First-principles data

- AlCl3 (C2/m, no. 12): rev-vdW-DF2 (remark: not checked against measurements) formation energy per atom -1.71 eV per atom [experimental value: formation enthalpy -704.3 kJ/mol, or -1.825 eV/atom (298.15 K, evaluated thermochemical table)]
- Al3Ni5 (Cmmm, no. 65): RPBE//rev-vdW-DF2 formation energy per atom -0.55 eV per atom
- NbBr4 (C2/m, no. 12): optB88-vdW//rev-vdW-DF2 (remark: not checked against measurements) formation energy per atom (from solid Nb and Br₂ gas) -1.24 eV per atom
- Ta3B2 (P4/mbm, no. 127): rev-vdW-DF2 (remark: not checked against measurements) formation energy per atom -0.68 eV per atom